compound; symmetry; case; measured; theory; result
Cd₂SeTe; P4/mmm; -; -; rSCAN; theoretical band gap 0.0 eV
rock-salt cesium fluoride; -; -; -; GW (G0W0@PBE); theoretical smallest direct gap 8.598 eV
GaP (gallium phosphide); R-3m; -1% biaxial strain parallel to (11-20); unstrained GaP (F-43m): volume = 20.24 Å³/atom (diffraction); AM05; volume 20 Å³/atom
wurtzite aluminum antimonide; -; -; AlSb (F-43m): smallest direct gap = 2.22 eV (single crystal, 300 K, p-type, electroreflectance); revPBE; theoretical smallest direct gap 1.080 eV